DFT results

ordered Ga₀.₅Al₀.₅N in P3m1, +0.5% uniaxial strain along [1-100] by PET-OMat-S+D3(BJ) (machine-learned potential) => wavenumber of the lowest-lying optical phonon at the Brillouin zone centre (negative if imaginary) 182.1 cm-1
ordered Sn₀.₂Si₀.₃Ge₀.₅ in R3m by PET-OMAD-S (machine-learned potential) => wavenumber of the lowest-lying optical phonon at the Brillouin zone centre (negative if imaginary) 32.34 cm-1
Hf2 K1 O6 Sc1 in C2/m by MACE-MPA-0 (machine-learned potential) => wavenumber of the lowest-lying optical phonon at the Brillouin zone centre (negative if imaginary) -52.88 cm-1
InN (indium nitride) by PBEsol+D3(BJ) => wavenumber of the lowest-lying optical phonon at the Brillouin zone centre (negative if imaginary) 79.80 cm-1
RuCoSn2 in P6/mmm by MACE-MPA-0 (machine-learned potential) => wavenumber of the lowest-lying optical phonon at the Brillouin zone centre (negative if imaginary) -72.90 cm-1
Ca1 Cl1 F1 in P4/nmm, -1.5% biaxial strain in the (001) plane by LDA => wavenumber of the lowest-lying optical phonon at the Brillouin zone centre (negative if imaginary) 154.5 cm-1, ⟨ε∞⟩ 3.268, directionally averaged long-wavelength refractive index 1.808, birefringence (ne − no) -0.035; vs measured: unstrained Ca1 Cl1 F1 (P4/nmm): refractive index = 1.668 (at 589 nm, in the basal plane)
NaCuCl2 in P4/mmm by PBE => wavenumber of the lowest-lying optical phonon at the Brillouin zone centre (negative if imaginary) -94.61 cm-1
K2Be2AsBi in P-6m2 by PET-OMAD-S (machine-learned potential) => wavenumber of the lowest-lying optical phonon at the Brillouin zone centre (negative if imaginary) 44.56 cm-1
MoSe₂ (molybdenum diselenide), 2D sheet, +2% biaxial strain in its plane by MACE-MPA-0+D3(BJ) (machine-learned potential) => wavenumber of the lowest-lying optical phonon at the Brillouin zone centre (negative if imaginary) 148.8 cm-1
ordered Ge₀.₈₇₅Sn₀.₁₂₅ in P3m1, -3% biaxial strain in the (0001) plane by PBE => wavenumber of the lowest-lying optical phonon at the Brillouin zone centre (negative if imaginary) 33.93 cm-1
tetragonal TaRu by RPBE => wavenumber of the lowest-lying optical phonon at the Brillouin zone centre (negative if imaginary) 137.4 cm-1
ScTaO4 in I41/a by MACE-MPA-0 (machine-learned potential) => wavenumber of the lowest-lying optical phonon at the Brillouin zone centre (negative if imaginary) -40.97 cm-1
In1 Li2 Sn1 in Fm3̄m, at 8 GPa by PET-OMAD-S (machine-learned potential) => wavenumber of the lowest-lying optical phonon at the Brillouin zone centre (negative if imaginary) 112.7 cm-1
Cd1 Se1 Sn1 Te1 in R3m, on the lattice of SnGeSeTe by rVV10 => wavenumber of the lowest-lying optical phonon at the Brillouin zone centre (negative if imaginary) 48.11 cm-1
ZnSnO₃ (zinc metastannate) in R32, at 7.5 GPa by PBEsol => wavenumber of the lowest-lying optical phonon at the Brillouin zone centre (negative if imaginary) 112.8 cm-1, ⟨ε∞⟩ 4.707, directionally averaged long-wavelength refractive index 2.170
t-hafnium oxide by PBEsol => wavenumber of the lowest-lying optical phonon at the Brillouin zone centre (negative if imaginary) 101.4 cm-1
InF3 in Pm-3m, on the lattice of ScF3 by LDA (remark: doubtful) => wavenumber of the lowest-lying optical phonon at the Brillouin zone centre (negative if imaginary) 26.49 cm-1
Ca2NiWO6 in Fm-3m by MACE-MPA-0 (machine-learned potential) => wavenumber of the lowest-lying optical phonon at the Brillouin zone centre (negative if imaginary) -227.0 cm-1
Ta2Ru3Ni3 in Pmmm by PET-OMat-S (machine-learned potential) => wavenumber of the lowest-lying optical phonon at the Brillouin zone centre (negative if imaginary) 103.9 cm-1
CeB₆ (cerium hexaboride) in Pm3̄m by PBEsol => wavenumber of the lowest-lying optical phonon at the Brillouin zone centre (negative if imaginary) 178.0 cm-1
GeBi2Te4, sheet, +4% biaxial strain in its plane by PBEsol => wavenumber of the lowest-lying optical phonon at the Brillouin zone centre (negative if imaginary) 29.18 cm-1
vacancy-ordered double perovskite cesium tin(IV) iodide by r2SCAN => wavenumber of the lowest-lying optical phonon at the Brillouin zone centre (negative if imaginary) 11.82 cm-1
Cr3 Si4 Ta1 in R3 by MACE-MPA-0 (machine-learned potential) => wavenumber of the lowest-lying optical phonon at the Brillouin zone centre (negative if imaginary) 108.0 cm-1
ZnGeN₂ (zinc germanium nitride) in R3̄m by PET-OMAD-S (machine-learned potential) => wavenumber of the lowest-lying optical phonon at the Brillouin zone centre (negative if imaginary) 102.6 cm-1